formula, space group, system, method, volume [Å³/atom], experiment
PrFeSi3, I4mm, no spin, r²SCAN, 16.6, -
Cd3Lu2Gd, Cmmm, -, r²SCAN, 25.0, -
PdIrCaSi2, I-4m2, -, r²SCAN, 16.9, -
KCl3, Pa-3, -, r2SCAN+rVV10, 28.0, -
NiSmBC, P4/nmm, -, r²SCAN, 12.7, -
VMgLiO4, Cmcm, -, r2SCAN+rVV10, 10.6, "volume = 10.80 Å³/atom (293 K, diffraction)"
TlBO3, C2/c, -, r2SCAN+rVV10, 10.8, -
Tc2WY, Fm-3m, -, r2SCAN+rVV10, 16.7, -
Cu2LaBaO6, P4/mmm, -, r²SCAN, 11.8, -
RbIF4, I4/mcm, -, r2SCAN+rVV10, 20.3, -
KH4F5, I-42m, -, r2SCAN+rVV10, 12.3, -
Al6Sr, P4_2/mnm, -, GGA-PBEsol, 20.0, -